{"formula": "orthorhombic K2GeAs2", "sg": "#72", "xc": "PBEsol, on the structure from r2SCAN+rVV10", "electronic permittivity in PBEsol": 7.22}
{"formula": "tetragonal Ca3HgGe", "sg": "#129", "xc": "r2SCAN", "density [g/cm³]": 4.50, "energy above competing phases [meV/atom]": 69, "cohesive energy [eV/atom]": 2.73, "states at Fermi level [per eV per atom]": 0.52}
{"formula": "NH4(Cl2)2Cl", "sg": "I-42m", "xc": "optB86b-vdW", "formation energy [eV/atom]": -0.43}
{"formula": "orthorhombic NaMo3S3", "sg": "#74", "xc": "r2SCAN+rVV10", "magnetic moment [μB/atom]": 0.00}
{"formula": "tetragonal Na2ZnGeS4", "sg": "#82", "xc": "r2SCAN+rVV10", "density [g/cm³]": 2.92, "energy above competing phases [meV/atom]": 14, "cohesive energy [eV/atom]": 3.52}
{"formula": "tetragonal Lu5YPd4", "sg": "#123", "xc": "a learned potential, on a structure that the potential relaxed and DFT didn't", "volume by a learned potential, on a structure that it relaxed and DFT didn't [Å³ per atom]": 21.93, "formation energy by a learned potential, on a structure that it relaxed and DFT didn't [eV per atom]": -0.761, "energy above rivals by a learned potential, on a structure that it relaxed and DFT didn't [meV per atom]": 27}
{"formula": "orthorhombic Rb2BaHgSb2", "sg": "#26", "xc": "HSE06", "calculated least direct gap [eV]": 0.24}
{"formula": "monoclinic copper scandium oxide", "sg": "#13", "xc": "HSE06", "calculated least direct gap [eV]": 2.93, "experiment": "CuScO2 (3-layer polytype, R-3m): optical gap = 3.88 eV (powder, UV-vis absorption spectra)"}